DFT results

1. HfPtS2Se2 (Pm, monoclinic), neutral S_Se defect (next to 1 Hf and 2 Pt), periodic cell with 24 atoms: rev-vdW-DF2 theoretical largest energy gap near the Fermi level 0.546 eV, theoretical energy gap between occupied and unoccupied states 0.546 eV
2. In3GaTeSe3 (P3m1): LDA theoretical largest energy gap near the Fermi level 0.224 eV, theoretical energy gap between occupied and unoccupied states 0.224 eV
3. spinel hafnium(IV) nitride: HSE theoretical largest energy gap near the Fermi level 1.904 eV, theoretical energy gap between occupied and unoccupied states 1.904 eV [measured: Hf3N4 (I-43d): band gap 1.8 eV (at an unstated temperature, by x-ray absorption and emission)]
4. BaZrO3 (P4/mmm), neutral O vacancy (site 2 of 2), under +1.5% of biaxial strain in the (001) plane, 30-atom cell: GGA-PBE theoretical largest energy gap near the Fermi level 2.779 eV, theoretical energy gap between occupied and unoccupied states 0.060 eV [measured: undoped BaZrO3 (cubic perovskite, Pm-3m): band gap 4.76 eV (UV-visible transmittance)]
5. Ge2Sc2Te5 (P-3m1, trigonal), Mg_Sc defect, substituted fraction x = 1/8: r²SCAN theoretical largest energy gap near the Fermi level 0.730 eV, theoretical energy gap between occupied and unoccupied states 0.000 eV
6. HfO2 (Pca21), neutral O vacancy (4-fold site), 24-atom cell: PBE0 (remark: doubtful) theoretical largest energy gap near the Fermi level 3.075 eV [measured: undoped HfO2 (phase not stated): band gap 5.5 eV]
7. As2Ga2InP (P3m1, trigonal): HSEsol theoretical largest energy gap near the Fermi level 0.537 eV, theoretical energy gap between occupied and unoccupied states 0.537 eV
8. Cs5RbCl6 (P-3m1), I substituting for Cl (site 3 of 3), 1 in 18: GGA-PBE theoretical largest energy gap near the Fermi level 4.521 eV, theoretical energy gap between occupied and unoccupied states 4.521 eV
9. titanium dioxide (P3121, trigonal), Hf_Ti defect, substituted fraction x = 1/9: GLLB-SC theoretical largest energy gap near the Fermi level 6.022 eV, theoretical energy gap between occupied and unoccupied states 6.022 eV [measured: TiO2 (TiO2(B)): band gap 3.0 eV (n-type)]
10. MgZn5S6 (Cm), Cu substituting for Zn (site 4 of 5), 1 in 15: GGA-PBE theoretical largest energy gap near the Fermi level 1.905 eV, theoretical energy gap between occupied and unoccupied states 0.000 eV
11. cubic barium stannate, In_Ba defect, substituted fraction x = 1/8: GGA-PBEsol theoretical largest energy gap near the Fermi level 0.686 eV, theoretical energy gap between occupied and unoccupied states 0.000 eV [measured: undoped BaSnO3 (perovskite, Pm-3m): band gap 3.1 eV]
12. orthorhombic GeS (Pnma): optB88-vdW theoretical largest energy gap near the Fermi level 1.192 eV, theoretical energy gap between occupied and unoccupied states 1.192 eV [measured: band gap 1.59 eV (single crystal, room-temperature absorption)]